Simulation summary

r2SCAN+U run on KTlUI6 (P-31c) finished: average Bader volume of K = 24.5 Å3, average Bader volume of Tl = 34.5 Å3, average Bader volume of U = 22.0 Å3, average Bader volume of I = 56.6 Å3
r2SCAN+U run on Ce3PuO7 (Cmcm) finished: net spin moment = 0.55 μB per atom
r2SCAN+rVV10 run on BaSb2S4 (Cmcm) finished: V/N = 25.7 A^3/atom; vs measured: BaSb2S4 (P21/c): volume = 26.58 Å³/atom (diffraction)
HSE06 run on Tl4Cu3F10 (I4/mmm) finished: max abs(m) in Cu atomic spheres = 0.86 μ_B
r2SCAN run on Sr2AgSn (P4/mmm) finished: ε′(633 nm) = -2.2, imaginary part of the dielectric function at 633 nm = 13
r2SCAN run on ScRh2Zn (Fm-3m) finished: closest Rh–Zn contact distance = 2.68 Å, closest Sc–Rh contact distance = 2.68 Å
r2SCAN+rVV10 run on Y6RhBi2 (P-62m) finished: magnitude of the Rh spin magnetic moment with spin-orbit coupling = 0.16 μ_B, net spin moment μS from a spin-orbit calculation = 3.39 μB per formula unit
r2SCAN run on Mg2Cu7Al12 (P-6) finished: intensity reflection coefficient at 450 nm = 74 %, intensity reflection coefficient at 550 nm = 71 %, intensity reflection coefficient at 633 nm = 73 %, intensity reflection coefficient at 650 nm = 73 %
r2SCAN run on Sr2Au4Zn3Sn (P-4m2) finished: number of 5p electrons per tin atom in filled states = 3.5, tin 5p band centre (filled states only, Fermi level at zero) = -2.96 eV
r2SCAN+rVV10 run on Sr2RhIr (Cm) finished: V/N = 32.6 A^3/atom
r2SCAN run on Au4Be3 (I4/mmm) finished: Au 5d PDOS at EF (states/eV/Au atom) = 0.081
r2SCAN run on Sc2C (Fd-3m) finished: Drude plasma frequency = 1.24 eV, Fermi velocity vF (rms) = 1.42 ×10⁵ m/s, interconnect figure of merit ρλ = 48.6 ×10⁻¹⁶ Ω m²
HSE06 run on Na4PbCl6 (Cmcm) finished: theoretical band-gap energy = 5.23 eV
r2SCAN+U run on Sr2CoPdO6 (P-1) finished: elastic stiffness constant C44 = 41.0 GPa, elastic stiffness constant C55 = 34.4 GPa, elastic stiffness constant C66 = 44.6 GPa, elastic stiffness constant C14 = -1.8 GPa, elastic stiffness constant C15 = 8.5 GPa, elastic stiffness constant C16 = -0.3 GPa
r2SCAN run on BaAuAlSn2 (I4mm) finished: magnitude of e²qQ/h at the Al site = 7.66 MHz, highest Al NQR frequency = 2.30 MHz, tin electric field gradient (Vzz) = -16.4 ×10²¹ V/m², Sn quadrupolar asymmetry parameter ηQ = 0.19
r2SCAN+rVV10 run on Cs2ThI2Br4 (I4/mmm) finished: me* (DOS) = 16 m₀, effective conduction band density of states (300 K) = 1.7e+21 cm^-3, energy separation between the two lowest conduction bands = 0.06 eV, hole mass = 1.5 m₀, DOS effective mass m*_DOS (holes) = 3.2 m₀, Nv at 300 K = 1.4e+20 cm^-3